crystal; symmetry; method; a-axis lattice constant [Å]; cell parameter along the b axis [Å]; lattice constant c [Å]; experiment
Cu3Bi6S10I; Pnma, orthorhombic; DFT (PBE); 17.716; 4.032; 27.634; a = 17.476, b = 4.008, c = 27.391 Å (296 K, diffraction, on the paper's own axes)